1. P4O6 (I-43m): r2SCAN meta-GGA volume 20.9 Å³/atom; vs experiment: P4O6 (P21/m): volume 16.60 Å³/atom (diffraction)
2. D023 zirconium trialuminide: r2SCAN meta-GGA volume 17.2 Å³/atom; vs experiment: volume 17.26 Å³/atom (diffraction)
3. hexagonal BaNiP (P6₃/mmc, hexagonal): DFT (PBE) volume 22.2 Å³/atom
4. Sr8PN3I4 (R-3m): r2SCAN meta-GGA volume 29.0 Å³/atom
5. orthorhombic BaYPd₂ (Pmmn, orthorhombic): r2SCAN meta-GGA volume 27.0 Å³/atom
6. rhombohedral AlRhF₆ (R-3, rhombohedral): r2SCAN meta-GGA volume 11.1 Å³/atom
7. orthorhombic YSBr (Pmmn, orthorhombic): rev-vdW-DF2 volume 29.2 Å³/atom
8. rhombohedral Y₃Ni₇B₂ (R-3m, rhombohedral): r2SCAN meta-GGA volume 13.1 Å³/atom
9. hexagonal LiPt₃B (P-62m, hexagonal): r2SCAN meta-GGA volume 12.9 Å³/atom; vs experiment: volume 13.63 Å³/atom (diffraction)
10. trigonal Be₂AsI (P-3m1, trigonal): HSE06+D3 volume 20.0 Å³/atom
11. tetragonal anhydrous cadmium sulfate (I4₁/a, tetragonal): r2SCAN meta-GGA volume 11.2 Å³/atom; vs experiment: CdSO4 (Pmn21): volume 12.12 Å³/atom (diffraction)
12. hexagonal Th₇Co₃ (P6₃mc, hexagonal): r²SCAN+rVV10 volume 24.8 Å³/atom; vs experiment: volume 25.82 Å³/atom (diffraction)